Compound & Symmetry & System & Functional & Remark & Incompressibility [GPa] & observed \\
\hline
ZnTe & No. 216 & - & PBEsol+D3(BJ)+SOC & - & 55 & bulk modulus 50.6 GPa (zinc blende (ZnTe-I), powder, high-pressure XRD) \\
CoMnP & No. 189 & - & MACE-MPA-0 (machine-learned potential) & - & 147 & - \\
BaCdBiF & P4/nmm & - & PET-MAD-S 1.6 (machine-learned potential) & doubtful: the cell is unstable against strain in DFT & 36 & - \\
rock-salt ScN & Fm-3m & - & GGA-PBE & - & 197 & bulk modulus 221 GPa (powder, synchrotron XRD in a diamond anvil cell to 53.9 GPa) \\
HgMg3S2Se2 & No. 156 & - & MACE-MPA-0 (machine-learned potential) & - & 49 & - \\
Ca6AuSiN2 & No. 225 & in the Ca6SiGeN2 lattice & r²SCAN & - & 62 & - \\
Ba2PSbO6 & No. 225 & - & GGA-PBEsol & - & 153 & - \\
CuAl2O4 & Fd-3m & - & GGA-PBEsol & - & 199 & - \\
NiO & No. 166 & - & GGA-PBEsol & - & 224 & bulk modulus 170.99 GPa (trigonal, single crystal, 296 K, isothermal, Hill average, ultrasonic pulse) \\
TiSiO4 & No. 65 & - & GGA-PBEsol & - & 256 & - \\
ZrZnSi & No. 189 & - & MACE-MPA-0 (machine-learned potential) & - & 116 & - \\
InGa2P3 & P3m1 & - & PET-OMat-S+D3(BJ) (machine-learned potential) & - & 74 & - \\
ordered Ga0.5Al0.5Bi & No. 115 & - & PET-OMAD-S (machine-learned potential) & - & 42 & - \\
YSc2InN4 & No. 166 & - & r²SCAN & - & 192 & - \\
NaLiTe & No. 129 & - & r²SCAN & - & 25 & - \\
RuNiCu & P3m1 & - & PET-OMat-S (machine-learned potential) & - & 198 & - \\
L12 CuAu3 & - & - & RPBE & - & 119 & - \\
ZnSnF6 & No. 6 & - & PBE+D3(BJ) & - & 54 & - \\
Mo3Cr3Ga2 & No. 155 & - & PET-OMat-S (machine-learned potential) & - & 216 & - \\
Pd2GeSi & P21 & - & PET-OMAD-S (machine-learned potential) & doubtful: it relaxed to a cell whose proportions differ from the given one's by over 8% & 146 & - \\
LuScInN3 & No. 44 & - & PET-MAD-S 1.6+D3(BJ) (machine-learned potential) & - & 184 & - \\
θ-Ga2Cu & No. 123 & - & PET-OMat-S (machine-learned potential) & - & 72 & - \\
PdS & No. 131 & - & PET-OMat-S (machine-learned potential) & - & 95 & - \\
Li2VSe2 & P-4m2 & - & MACE-MPA-0 (machine-learned potential) & - & 28 & - \\
WO3 & No. 129 & - & PET-OMAD-S (machine-learned potential) & - & 173 & WO3 (P21/c): bulk modulus 27 GPa \\
L12 TiZn3 & Pm-3m & - & GGA-PBE & - & 107 & - \\
ordered Cd0.5Zn0.5Te & No. 156 & - & bond-order (force field) & - & 45 & - \\
W6Mo & No. 69 & - & EAM (force field) & - & 305 & - \\
Zr3Cu4Ga2 & P-62m & - & SevenNet-0 (machine-learned potential) & - & 130 & - \\
Ta2NbC3 & No. 46 & - & MACE-MPA-0 (machine-learned potential) & - & 259 & - \\
rutile SnO2 & P42/mnm & at 5 GPa & r²SCAN & - & 232 & SnO2 (P42/mnm) at ambient pressure: bulk modulus 205 GPa \\
fcc Ir & - & - & r²SCAN & - & 378 & bulk modulus 360 GPa (fcc, 300 K, MgO pressure medium, to 35 GPa, XRD compression) \\